Simulation summary

* 2H-WSe2 (P63/mmc), +3.38% shear strain between [11-20] and [1-100]: RS-DDH calculated E_gap 1.4 eV; vs lab value: unstrained WSe2 (2H, P63/mmc): band gap 1.2 eV (bulk, indirect)
* trigonal MgMn5Te6 (P3m1): SevenNet-0 (machine-learned potential) GH 5.16 GPa, E_Hill 14.73 GPa, elastic modulus C11 41.29 GPa, elastic modulus C12 31.21 GPa, elastic modulus C13 27.12 GPa, elastic modulus C33 51.24 GPa
* monoclinic Co2Pt3Pd2 (C2/m), spin-paired calculation: WC near-Fermi-level density of states (DOS, window half-width ≈ 0.4 eV) 1.943 states/eV per atom
* tetragonal KNa2VSe4 (I-42m): HSE06 V/N 30 Å³ per atom
* LaZrNO2 (Pmma): r²SCAN calculated direct gap Eg,dir 1.741 eV; vs lab value: LaZrNO2 (Pnma): band gap 2.8 eV
* orthorhombic Pd2GeSi (Pmma): LDA near-Fermi-level density of states (DOS, window half-width ≈ 0.2 eV) 0.243 states/eV per atom
* BaNiPb2 (Cmcm): r²SCAN maximum distance from Ba to its first-shell neighbors 3.882 Å
* orthorhombic Sc2BiSbO8 (Cmmm): SevenNet-0 (machine-learned potential) (remark: without LO-TO splitting) highest phonon wavenumber at q = 0 (without LO–TO splitting) 688 1/cm
* orthorhombic Y4As3Bi (Cmmm), using the Y4Sb3Bi cell parameters: HSE06 near-Fermi-level density of states (DOS, window half-width ≈ 0.2 eV) 0.041 states/eV per atom
* sinoite (Si2N2O), shear strain of +3.6% between the [100] and [010] directions: SevenNet-0 (machine-learned potential) strain energy per atom 3.568 meV per atom, shear stress σs 2.608 GPa
* monoclinic VSnPtSe6 (Cm), spins antiparallel between neighbouring (010) planes: HSE06+D3(BJ) magnetic moment per atom 0.0 μB per atom
* orthorhombic Pd5Ge (Cmme): MACE-MPA-0 (machine-learned potential) V/N 15 Å³ per atom
* B20 CoSi: r²SCAN calculated density 6.864 g/cm³, mean distance to the closest neighbouring atom 2.293 Å, lattice parameter along the a axis 4.383 Å, mean bond length between the Co site and its 13 nearest neighbours 2.509 Å; vs lab value: density 6.571 g/cm³ (FeSi type, X-ray), a = 4.444 Å (cubic)
* triclinic C15Bi2O15W3 (P-1), at p = 1.5 GPa: DD-PBE0+SOC calculated E_gap 2.8 eV
* wurtzite MgTe, uniaxial [11-20] strain of -1.5%: GGA-PBEsol mh* (harmonic average over directions) 0.525 m_0, strain energy per atom 0.776 meV per atom, uniaxial stress (+ tensile, − compressive) -0.492 GPa
* triclinic C26H26Br2N2O3 (P-1): r2SCAN+D3(BJ) calculated direct gap Eg,dir 1.120 eV